Zr4Hf [Immm, orthorhombic], +2% biaxial (010) strain at constant perpendicular cell length by HSE06 => average DOS within approximately ±0.2 eV of the Fermi level 0.608 states/eV per atom, energy difference ΔE with respect to the unstrained lattice 13.43 meV atom⁻¹, avg. in-plane stress (+ = tension) 4.453 GPa
NbTiCN [P-3m1, trigonal], in the unit cell of TiMoCN by revTPSS => average DOS within approximately ±0.2 eV of the Fermi level 0.401 states/eV per atom
Ga2ZrLuLa [I-4m2, tetragonal], under 8 GPa pressure by PBEsol => average DOS within approximately ±0.2 eV of the Fermi level 0.973 states/eV per atom
RhMo3 [Fm-3m, cubic] by PBEsol => average DOS within approximately ±0.2 eV of the Fermi level 1.858 states/eV per atom, mean Fermi speed 2.505 10⁵ m/s, free-carrier plasma energy averaged over all directions 5.634 eV, directionally averaged resistivity–mean free path product 5.051 10⁻¹⁶ Ω m²
Al3InN2As2 [Cm, monoclinic], in the unit cell of GaAl3N2As2 by r²SCAN => average DOS within approximately ±0.2 eV of the Fermi level 0.036 states/eV per atom
ZnNiLa2 [Amm2, orthorhombic] by PBEsol => average DOS within approximately ±0.2 eV of the Fermi level 1.062 states/eV per atom, mean Fermi speed 2.299 10⁵ m/s, modulus of rigidity (Hill average) 6.94 GPa, E_Hill 19.79 GPa, Poisson's ratio (Hill) 0.425, polycrystalline longitudinal elastic wave velocity vl 2.766 km/s
Fe2Pb2OS2F2 [I4/mmm, tetragonal] by PBEsol => average DOS within approximately ±0.2 eV of the Fermi level 0.477 states/eV per atom, electron spin polarization in an energy window around EF -34.72 %, largest local magnetic moment (spin contribution) 2.957 μB
Ta3Mn [P4/mmm] by r2SCAN+rVV10 => average DOS within approximately ±0.2 eV of the Fermi level 0.592 states/eV per atom, mean Fermi speed 6.004 10⁵ m/s
Hf2WSi6 [C222] by HSE06 => average DOS within approximately ±0.2 eV of the Fermi level 0.181 states/eV per atom
SnIn2Rh2 [P-3m1, trigonal], -3% biaxial strain parallel to (0001) by BLYP => average DOS within approximately ±0.2 eV of the Fermi level 0.581 states/eV per atom, avg. in-plane stress (+ = tension) -2.358 GPa
Cu2Ta3 [I4/mmm, tetragonal] by PBEsol => average DOS within approximately ±0.2 eV of the Fermi level 0.565 states/eV per atom, modulus of rigidity (Hill average) 72.54 GPa, E_Hill 193.9 GPa, elastic tensor component C11 255.8 GPa, elastic tensor component C12 181.0 GPa, elastic tensor component C13 148.7 GPa
InCoSb [F-43m, cubic] by r²SCAN => average DOS within approximately ±0.2 eV of the Fermi level 0.634 states/eV per atom, mean Fermi speed 5.086 10⁵ m/s, free-carrier plasma energy averaged over all directions 4.747 eV, directionally averaged resistivity–mean free path product 11.55 10⁻¹⁶ Ω m²
WReSe2Te2 [P3m1, trigonal] by rVV10 => average DOS within approximately ±0.2 eV of the Fermi level 0.558 states/eV per atom, electron spin polarization in an energy window around EF 34.95 %, modulus of rigidity (Hill average) 18.66 GPa, E_Hill 48.30 GPa, elastic tensor component C11 78.02 GPa, elastic tensor component C12 37.78 GPa
Rh3Nb2V [P4/mmm, tetragonal] by PBEsol => average DOS within approximately ±0.2 eV of the Fermi level 0.929 states/eV per atom, modulus of rigidity (Hill average) 92.33 GPa, E_Hill 246.3 GPa, elastic tensor component C11 403.4 GPa, elastic tensor component C12 134.9 GPa, elastic tensor component C13 189.6 GPa
SnGaTi4N2 [P-6m2, hexagonal], in the unit cell of Zr4GaSnN2 by SCAN+rVV10 => average DOS within approximately ±0.2 eV of the Fermi level 0.690 states/eV per atom
PdMoNb [P4/nmm, tetragonal], +1% biaxial strain parallel to (001) by LAK => average DOS within approximately ±0.2 eV of the Fermi level 0.610 states/eV per atom
RuNb2 [I4/mmm, tetragonal] by LDA => average DOS within approximately ±0.2 eV of the Fermi level 0.894 states/eV per atom, mean Fermi speed 4.177 10⁵ m/s, modulus of rigidity (Hill average) 63.57 GPa, E_Hill 175.4 GPa, elastic tensor component C11 314.5 GPa, elastic tensor component C12 255.3 GPa
CuPdAg4 [C2/m] by LDA => average DOS within approximately ±0.2 eV of the Fermi level 0.312 states/eV per atom
Rh2Pt [P-3m1, trigonal] by LDA => average DOS within approximately ±0.2 eV of the Fermi level 1.511 states/eV per atom, mean Fermi speed 4.190 10⁵ m/s
AlNi2Si2 [P-3m1, trigonal] by OFR2 => average DOS within approximately ±0.2 eV of the Fermi level 0.259 states/eV per atom
Au2GeSe2Te [Imm2, orthorhombic] by optB88-vdW => average DOS within approximately ±0.2 eV of the Fermi level 0.212 states/eV per atom
LiSr2Si [Amm2, orthorhombic], in the unit cell of Sr2CuSi by vdW-DF3-opt1 => average DOS within approximately ±0.2 eV of the Fermi level 0.714 states/eV per atom, mean Fermi speed 2.541 10⁵ m/s
CuSr2O3 [Immm, orthorhombic], -2% biaxial strain parallel to (010) by optB88-vdW => average DOS within approximately ±0.2 eV of the Fermi level 0.114 states/eV per atom
ZrPtF6 [R-3, rhombohedral] by PBEsol => average DOS within approximately ±0.2 eV of the Fermi level 0.881 states/eV per atom
T′-La2CuO4 [I4/mmm] by HISS => average DOS within approximately ±0.2 eV of the Fermi level 0.081 states/eV per atom
NbVAu2 [P4/mmm], -0.75% biaxial strain in the (110) plane by LDA => average DOS within approximately ±0.2 eV of the Fermi level 1.145 states/eV per atom, mean Fermi speed 3.321 10⁵ m/s
La4PAsSb2 [P2/m, monoclinic], uniaxial strain ε = +1% along [001] by PBEsol => average DOS within approximately ±0.2 eV of the Fermi level 0.154 states/eV per atom, energy difference ΔE with respect to the unstrained lattice 0.740 meV atom⁻¹, uniaxial stress (tension positive) 0.741 GPa
Pt3Ti5 [P-4m2, tetragonal] by r2SCAN+SOC => average DOS within approximately ±0.2 eV of the Fermi level 0.702 states/eV per atom
Al3Cu4Ru [P3m1, trigonal] by MS2 => average DOS within approximately ±0.2 eV of the Fermi level 0.450 states/eV per atom
Al6NbZr [C2/m, monoclinic] by HSE06 => average DOS within approximately ±0.2 eV of the Fermi level 0.232 states/eV per atom
Au5Y [P4/mmm, tetragonal] by vdW-DF => average DOS within approximately ±0.2 eV of the Fermi level 0.339 states/eV per atom
rhombohedral FeLaO3, uniaxial strain ε = -3% along [0001] by PBEsol => average DOS within approximately ±0.2 eV of the Fermi level 0.547 states/eV per atom, electron spin polarization in an energy window around EF -60.75 %, largest local magnetic moment (spin contribution) 2.430 μB; vs lab value: unstrained FeLaO3 (orthorhombic perovskite, Pnma): ordered moment 4.6 μB (for Fe)